DFT results

DFT (PBE) gives RbKBr2 [P4/mmm] an atomic volume of 34.9 A^3/atom.
Measurements on SnSe (orthorhombic (GeS-type, Pnma)) find an ionisation energy of 4.92 eV ((100) face, XPS secondary cut-off). HSE06 hybrid DFT predicts that a 2D sheet of alpha-SnSe (N = 2 layers) has a valence band maximum below the vacuum level of 4.74 eV.
DFT (PBEsol) gives Mo6AlPt [Pm-3] a ΔE_f of -0.20 eV/atom.
DFT (PBEsol) predicts that the (110) surface of GeSiO4 [C2221] (14.9 Å film) has a valence band maximum below the vacuum level of 8.29 eV.
DFT (PBE) gives a neutral Ge-site vacancy in GeSi2 [C2/m] (periodic cell with 36 atoms) (remark: doubtful) a net μ_spin per cell of 0.333 μ_B and a largest atomic spin magnetic moment of 0.065 μ_B.
DFT (PBE) predicts that delta′-Ti2N(001) (4.4 Å thin film) has a DOS within ~0.2 eV of E_F of 0.577 states/eV per atom.
DFT (PBEsol) predicts that a film, in (010) orientation, of WRuO4 (~14 Å thick ({110} of the parent tetragonal lattice)) has a DOS within ~0.2 eV of E_F of 0.426 states/eV per atom.
r2SCAN meta-GGA gives Se substituting for Te in rock-salt PbTe [Fm-3m] (1 in 16) a substitution energy E_sub of -0.20 eV.